First-principles data

Calculations on ErPrMn4Co13 (space group Cm) with PBE yield a lattice constant a of 9.537 Å, a lattice constant b of 8.436 Å, a lattice constant c of 6.308 Å and a β of the conventional cell of 100.1 °. Experimentally, unstrained LaNi2As2 (tetragonal CaBe2Ge2-type, P4/nmm) has c = 9.47 Å (diffraction). With PBE, we obtain for LaNi2As2 (space group P4/nmm) (-1.2% biaxial strain in the (001) plane) a lattice constant a of 4.221 Å, a lattice constant c of 9.609 Å, a density of 7.876 g/cm³, a mean distance to the nearest neighbour of 2.570 Å, a shortest distance from Ni to its first shell of neighbours of 2.398 Å and a longest distance from Ni to its first shell of neighbours of 2.445 Å. Calculations on tetragonal La2MgO4 (space group I4/mmm) with r²SCAN yield a lattice constant a of 3.888 Å, a lattice constant c of 12.52 Å, a density of 6.425 g/cm³ and a mean distance to the nearest neighbour of 2.132 Å. With rev-vdW-DF2, we obtain for hexagonal ordered W0.5Mo0.5Te2 (space group P-6m2) (at 2 GPa) a lattice constant a of 3.517 Å, a lattice constant c of 13.73 Å, a density of 8.924 g/cm³, a mean distance to the nearest neighbour of 2.730 Å, a shortest distance from Mo to its first shell of neighbours of 2.727 Å and a longest distance from Mo to its first shell of neighbours of 2.727 Å. With PBE, we obtain for a nanosheet of GeSe a lattice constant a of 3.661 Å, a mean distance to the nearest neighbour of 2.563 Å, a height between the outermost atoms of 1.449 Å, a shortest distance from Ge to its first shell of neighbours of 2.563 Å and a longest distance from Ge to its first shell of neighbours of 2.563 Å. With PBE, we obtain for monoclinic Au7InO4 (space group C2/m) (+1% biaxial strain in the (100) plane) (remark: doubtful) a lattice constant a of 7.108 Å, a mean distance to the nearest neighbour of 2.113 Å, a shortest distance from O to its first shell of neighbours of 2.066 Å and a longest distance from O to its first shell of neighbours of 2.124 Å. Calculations on rhombohedral N7Sc5Y2 (space group R-3m) (-2.25% biaxial strain in the (0001) plane) with r²SCAN yield a lattice constant a of 3.197 Å, a lattice constant c of 56.62 Å, a density of 4.977 g/cm³, a mean distance to the nearest neighbour of 2.272 Å, a shortest distance from N to its first shell of neighbours of 2.257 Å and a longest distance from N to its first shell of neighbours of 2.358 Å. Calculations on monoclinic ordered Mg0.5Zn0.5Se0.25Te0.75 (space group Pm) with PBEsol yield a lattice constant a of 7.468 Å, a lattice constant b of 4.326 Å, a lattice constant c of 7.585 Å, a density of 4.596 g/cm³, a mean distance to the nearest neighbour of 2.604 Å and a β of the conventional cell of 109.0 °. Calculations on a nanosheet of Se2V with PBEsol yield a lattice constant a of 3.263 Å, a mean distance to the nearest neighbour of 2.462 Å and a height between the outermost atoms of 3.170 Å. With PBEsol, we obtain for orthorhombic Pb2S3Sn (space group Immm) (+1.5% biaxial strain in the (001) plane) a lattice constant a of 4.194 Å, a lattice constant b of 5.938 Å, a lattice constant c of 12.27 Å, a density of 6.841 g/cm³, a mean distance to the nearest neighbour of 2.910 Å and a shortest distance from Pb to its first shell of neighbours of 2.936 Å. With r²SCAN, we obtain for tetragonal AgCuSn (space group I4mm) (at 16 GPa) a lattice constant a of 3.370 Å, a lattice constant c of 8.264 Å, a density of 10.27 g/cm³, a mean distance to the nearest neighbour of 2.680 Å and a mean distance from the Sn site to its 14 nearest neighbours of 2.935 Å. Calculations on TaVSi4 (space group P2) (+1% biaxial strain in the (001) plane) with LDA yield a lattice constant a of 4.656 Å, a lattice constant b of 12.93 Å, a lattice constant c of 4.625 Å, a density of 7.112 g/cm³, a mean distance to the nearest neighbour of 2.505 Å and a shortest distance from Si to its first shell of neighbours of 2.458 Å. Calculations on orthorhombic CdS3Zn2 (space group Imm2) with PBE yield a lattice constant a of 3.943 Å, a lattice constant b of 11.88 Å, a lattice constant c of 5.629 Å, a density of 4.273 g/cm³, a mean distance to the nearest neighbour of 2.389 Å and a shortest distance from S to its first shell of neighbours of 2.356 Å. With PBE+U, we obtain for orthorhombic CrCu2F7Ni (space group Imma) a lattice constant a of 7.507 Å, a lattice constant b of 10.54 Å and a lattice constant c of 6.972 Å. As measured, unstrained NaNbO3 (R-3) has a = 5.343, c = 15.649 Å (time-of-flight powder neutron diffraction). As measured, unstrained NaNbO3 (natroniobite) has a density of 4.4 g/cm³ (natural mineral, specific gravity). Calculations on ilmenite-type NaNbO3 (space group R-3) (+1% uniaxial strain along [11-20]) with PBE yield a lattice constant a of 5.378 Å, a lattice constant c of 15.86 Å, a density of 4.081 g/cm³, a mean distance to the nearest neighbour of 1.998 Å, a shortest distance from O to its first shell of neighbours of 1.897 Å and a longest distance from O to its first shell of neighbours of 1.903 Å. With PBE+U, we obtain for K2MnP2O7 (space group P-421m) a lattice constant a of 8.237 Å and a lattice constant c of 5.654 Å. With r²SCAN, we obtain for tetragonal Au4ClN (space group I-4m2) (at 4 GPa) a lattice constant a of 7.007 Å, a lattice constant c of 4.374 Å, a density of 12.95 g/cm³, a mean distance to the nearest neighbour of 2.193 Å, a shortest distance from Cl to its first shell of neighbours of 2.715 Å and a longest distance from Cl to its first shell of neighbours of 2.715 Å. Calculations on tetragonal CdIn2O6Si (space group P4/mmm) with PBE (remark: doubtful) yield a lattice constant a of 3.944 Å, a shortest distance from O to its first shell of neighbours of 1.666 Å and a longest distance from O to its first shell of neighbours of 1.972 Å. With PBEsol, we obtain for triclinic As3O14PSi2 (space group P1) (+1% biaxial strain in the (001) plane) a lattice constant a of 4.539 Å, a lattice constant b of 6.557 Å, a lattice constant c of 7.338 Å, a density of 4.213 g/cm³, a mean distance to the nearest neighbour of 1.662 Å and a shortest distance from Si to its first shell of neighbours of 1.768 Å. Calculations on TiNbMo2 (space group Imm2) (-2.25% biaxial strain in the (001) plane) with PBE yield a lattice constant a of 3.120 Å, a lattice constant b of 4.373 Å, a lattice constant c of 9.413 Å, a density of 8.602 g/cm³, a mean distance to the nearest neighbour of 2.689 Å and a shortest distance from Ti to its first shell of neighbours of 2.688 Å. Experimentally, AgBr (Fm-3m) has a = 5.774 Å (fcc) and a density of 6.47 g/cm³ (single crystal, 293 K). With r²SCAN, we obtain for rock-salt AgBr (space group Fm-3m) a lattice constant a of 5.785 Å, a density of 6.443 g/cm³ and a mean distance to the nearest neighbour of 2.892 Å. Calculations on trigonal CrMoN2 (space group P3m1) (-0.5% biaxial strain in the (0001) plane) with PBEsol yield a lattice constant a of 2.747 Å, a lattice constant c of 10.79 Å, a density of 8.291 g/cm³, a mean distance to the nearest neighbour of 2.062 Å, a shortest distance from Mo to its first shell of neighbours of 2.106 Å and a longest distance from Mo to its first shell of neighbours of 2.185 Å. Experimentally, Ta2O5 (orthorhombic) at ambient pressure has a density of 8.27 g/cm³. With PBEsol, we obtain for Ta2O5 (space group I4/mmm) (at 7.5 GPa) a lattice constant a of 5.222 Å, a lattice constant c of 9.242 Å, a density of 5.824 g/cm³ and a mean distance to the nearest neighbour of 1.880 Å. Calculations on tetragonal CS2Ti2 (space group I4/mmm) (at 4 GPa) with PBE+D3(BJ) yield a lattice constant a of 4.030 Å, a lattice constant c of 9.435 Å, a density of 3.725 g/cm³, a mean distance to the nearest neighbour of 2.213 Å, a shortest distance from C to its first shell of neighbours of 2.015 Å and a longest distance from C to its first shell of neighbours of 2.015 Å.